hexagonal Li15 Si1 Sn2 [P6/mmm]; r2SCAN meta-GGA; volume: 16.9 Å³/atom
monoclinic Au1 Li3 O3 [C2/m]; HSE06 hybrid DFT; theoretical direct gap Eg^dir: 3.87 eV; crystal density: 6.00 g/cc; energy relative to competing phases: 7 meV atom⁻¹ [measured: Au1 Li3 O3 (P42/mnm): density = 5.93 g/cm³ (powder, from unit cell)]
tetragonal In2 Mg1 P4 Si1 [I-42m]; r2SCAN meta-GGA; magnetic moment: 0.00 μB per atom
NaBeP [P63/mmc]; DFT (PBE); volume: 17.3 Å³/atom
Ti2NiRuSb2 [I-42d]; DFT (PBE); volume: 18.4 Å³/atom
trigonal Ba1 Cl3 O3 Re1 [P31c]; r2SCAN+rVV10; formation enthalpy: -2.02 eV per atom
tetragonal Ba4 Bi3 K1 O1 [I4/mcm]; HSE06 hybrid DFT; formation enthalpy: -1.39 eV per atom
orthorhombic Fe1 Mn1 Nb1 O6 [Pna2_1]; r2SCAN+U; largest atomic magnetic moment: 3.95 Bohr magnetons; spontaneous magnetization: 0.22 T; E(lowest non-FM order) − E(FM): -35 meV per magnetic atom
orthorhombic Cs2 Hg1 Pb1 [Cmcm]; Slack's formula on r2SCAN+rVV10's elastic constants; κ_lat at 300 K from Slack's equation: 0.1 W m⁻¹ K⁻¹
hexagonal B4 Cr1 V1 [P6/mmm]; r2SCAN meta-GGA; formation enthalpy: -0.56 eV per atom
cubic Cs1 K1 P1 Rb1 [F-43m]; r2SCAN meta-GGA; volume: 35.4 Å³/atom
LaScIrO6 [C2/m]; r2SCAN meta-GGA; volume: 13.7 Å³/atom
cubic Cs2 Hg1 Te1 [Fm-3m]; DFT (PBE); crystal density: 5.21 g/cc; energy relative to competing phases: 5 meV atom⁻¹; E_coh: 1.79 eV per atom
monoclinic F4 K1 Mo1 [P2_1]; r2SCAN meta-GGA; crystal density: 3.70 g/cc; energy relative to competing phases: 49 meV atom⁻¹; E_coh: 4.43 eV per atom
layered perovskite cesium antimony bromide; r2SCAN meta-GGA; volume: 38.6 Å³/atom [measured: volume = 37.80 Å³/atom (diffraction)]
orthorhombic rhodium tetrafluoride [Fdd2]; r2SCAN meta-GGA; magnetic moment: 0.20 μB per atom
trigonal Be2 F8 Li1 Rb3 [P-3m1]; r2SCAN meta-GGA; formation enthalpy: -3.30 eV per atom
tetragonal Cr1 Mg1 Sb1 [P4/nmm]; r2SCAN+rVV10; crystal density: 5.26 g/cc; E_coh: 3.06 eV per atom; DOS at EF: 0.075 per eV per atom
CoH [P63mc]; r2SCAN meta-GGA; volume: 6.9 Å³/atom
NiAs-type manganese antimonide; r2SCAN with spin-orbit coupling in second variation; orbital contribution μL to the moment of the most magnetic atom in r²SCAN: 0.033 Bohr magnetons
tetragonal Sb1 Sc1 Te1 [P4/nmm]; r2SCAN+rVV10; formation enthalpy: -1.00 eV per atom
rhombohedral Ga3 Mo1 O6 [R-3], transition: Néel; r2SCAN+U fit to orders, Monte Carlo; T_N (fit to magnetic configurations): 672 K
TaReO2(PO4)2 [P-1]; r2SCAN meta-GGA; formation enthalpy: -2.36 eV per atom
triclinic Ag1 Cl7 Zr1 [P-1]; r2SCAN+rVV10; theoretical direct gap Eg^dir: 0.64 eV
trigonal Cl2 Pt4 Se3 [P-3m1]; r2SCAN+rVV10; formation enthalpy: -0.41 eV per atom
Li7Ag5Se6 [P-4m2]; r2SCAN meta-GGA; crystal density: 5.05 g/cc; energy relative to competing phases: 17 meV atom⁻¹; E_coh: 3.13 eV per atom
monoclinic Ge1 Li1 Na1 O3 [C2]; DFT (PBE); theoretical direct gap Eg^dir: 3.23 eV
W4MnB5 [Cmcm]; r2SCAN meta-GGA (remark: the magnetic order is undecided); magnetic moment: 0.00 μB per atom
tetragonal Co1 Ir1 Mn1 Si1 [P4/nmm]; r2SCAN meta-GGA; formation enthalpy: -0.57 eV per atom
hexagonal B1 Sb3 Zr5 [P6_3/mcm]; r2SCAN+rVV10; magnetic moment: 0.00 μB per atom
Li6MoAs3 [C2/m]; r2SCAN meta-GGA; formation enthalpy: -0.59 eV per atom
monoclinic F1 Mn1 O1 [P2_1/c]; r2SCAN+U; theoretical Eg: 1.28 eV